{"compound": "monoclinic Ca2MnP2O9", "space_group": "#15", "method": "PBE+U", "volume [Å³ per atom]": 11}
{"compound": "Cd2SSe", "space_group": "P3m1", "method": "TPSS", "volume [Å³ per atom]": 28}
{"compound": "tetragonal Ag-Cu-In compound AgCuIn", "space_group": "#107", "method": "MACE-MPA-0 (machine-learned potential)", "volume [Å³ per atom]": 17}
{"compound": "monoclinic Zr2CN", "space_group": "#12", "system": "(001) in-plane biaxial strain of +3.6%", "method": "r²SCAN", "volume [Å³ per atom]": 13}
{"compound": "L12 TiPd3", "experimental value": "volume = 13.94 Å³/atom (diffraction)", "method": "PBEsol", "volume [Å³ per atom]": 14}
{"compound": "monoclinic SnGeSiS6", "space_group": "#3", "method": "PBE", "volume [Å³ per atom]": 31}
{"compound": "Ta3CrC2", "space_group": "P63/mmc", "method": "AM05", "volume [Å³ per atom]": 12}
{"compound": "tetragonal CaPbHfTiO6", "space_group": "#82", "system": "(110) in-plane biaxial strain of +2%", "method": "LDA", "volume [Å³ per atom]": 12}
{"compound": "tetragonal Al-Rh compound Al2Rh", "space_group": "#123", "method": "RPBE", "volume [Å³ per atom]": 17}
{"compound": "tetragonal perovskite KNbO3", "system": "-2.25% [110] uniaxial strain", "experimental value": "unstrained KNbO3 (P4mm): volume = 12.98 Å³/atom (diffraction)", "method": "WC", "volume [Å³ per atom]": 13}
{"compound": "orthorhombic Pb4Zr2Sb2O13", "space_group": "#44", "system": "-2.4% [100] uniaxial strain", "method": "r²SCAN", "volume [Å³ per atom]": 14}
{"compound": "hexagonal NaF (sodium fluoride)", "space_group": "#194", "experimental value": "NaF (Fm-3m): volume = 12.49 Å³/atom (341 K, diffraction)", "method": "PBE", "volume [Å³ per atom]": 16}